DFT results

crystal; symmetry; case; functional; remark; result; measured
ordered BiSbSe1.5Te1.5; No. 160; R3m chemical order, 20% hetero-pairs; r²SCAN+D3(BJ); -; volume per atom 30.8 Å³ per atom; -
CuInNi2; No. 225; -; DFT-HSE06; without LO-TO splitting; maximum zone-center phonon frequency (no LO-TO splitting) 226 1/cm; -
Cl6Cs2CuNi; No. 164; -; TM; -; "density of states N(E) averaged over approximately EF ± 0.2 eV 0.516 states/eV per atom; spin polarisation in the vicinity of the Fermi level -99.73 %; largest local magnetic moment (spin contribution) 1.540 Bohr magnetons"; -
ordered Cd0.6Zn0.4Se; No. 119; -; PET-OMAD-S (machine-learned potential); -; "Voigt–Reuss–Hill shear modulus 19.70 GPa; VRH-averaged elastic modulus E 52.79 GPa; elastic stiffness c11 85.73 GPa; elastic stiffness c12 29.90 GPa; elastic stiffness c13 47.64 GPa; elastic stiffness c33 72.90 GPa"; -
Mo2Sb3; No. 167; -; DFT-PBEsol; -; volume per atom 22.3 Å³ per atom; -
Ba2I6Sr; No. 189; +0.8% strain applied along the [11-20] axis; DFT-PBEsol; -; computed lowest direct bandgap 2.631 eV; -
Ba4Zr3O10; I4/mmm; -; mBJ; -; me* 0.63 m0; -
orthorhombic perovskite magnesium metagermanate; -; -; GW (G0W0@r²SCAN); -; "computed lowest direct bandgap 5.747 eV; median photon energy hν for optical transitions 13.49 eV"; MgGeO3 (Pbca): optical gap = 5.68 eV (polycrystal, 295 K, diffuse reflectance)
InRh4Sc2Zn; No. 166; -; HSEsol; -; density of states N(E) averaged over approximately EF ± 0.2 eV 0.255 states/eV per atom; -
Se6SnZr2; No. 12; -; rev-vdW-DF2; -; ΔEf -0.98 eV/atom; -
NiO4Sr2; No. 139; treated as non-magnetic; v2-sregTM; -; density of states N(E) averaged over approximately EF ± 0.4 eV 1.006 states/eV per atom; -
Ga3SnY4; No. 25; -; PET-OMat-S (machine-learned potential); without LO-TO splitting; maximum zone-center phonon frequency (no LO-TO splitting) 189 1/cm; -
SnSe; I4/m; +0.8% biaxial strain in the (001) plane; DFT-HSE06; -; volume per atom 35.0 Å³ per atom; unstrained SnSe (Fm-3m): volume = 27.27 Å³/atom (diffraction)
Ba2Cl2CoO2; No. 139; -; r²SCAN+rVV10; -; ΔEf -2.51 eV/atom; -
SbSc3Te2; No. 12; C2/m-ordered; DFT-r2SCAN; -; computed VBM–CBM gap 0.00 eV; -
AlH6LiRb2; No. 225; -; DSH; -; computed VBM–CBM gap 4.42 eV; -
Hf2N4Nb3; No. 164; -; DFT-r2SCAN; -; volume per atom 12.1 Å³ per atom; -
scheelite-type potassium tetraoxotechnetate(VII); No. 88; (001)-plane biaxial strain: +0.8%; DFT-PBEsol; -; static dielectric constant 5.9; -
Cu5Mo2Rh; No. 38; in the Mo2RhCo5 lattice; DFT-r2SCAN; -; "mean NN distance 2.488 Å; Cu-site bond length averaged over the 12 nearest neighbours 2.562 Å"; -
PuZn2; No. 227; -; PET-OMat-S (machine-learned potential); -; bulk modulus K 57 GPa; -
Ge3Si3N8; R3; +3% uniaxial strain along [0001], other dimensions held; DFT-r2SCAN; doubtful; harmonic average of the effective mass of holes over crystal directions 1.350 m0; -
CrMo2N; No. 194; -; DFT-PBEsol; -; "cell parameter a 2.848 Å; length of lattice vector c 13.85 Å; ρ 8.807 g/cm³; mean NN distance 2.257 Å"; -
Co2Ta; No. 63; in the TaRh2 lattice; DFT-PBEsol; -; magnetic moment per atom 0.22 μ_B/atom; -
CdI3Li; No. 12; -; PBEsol+D3; doubtful: it includes the strain energy of another functional's geometry; ΔEf -1.14 eV/atom; -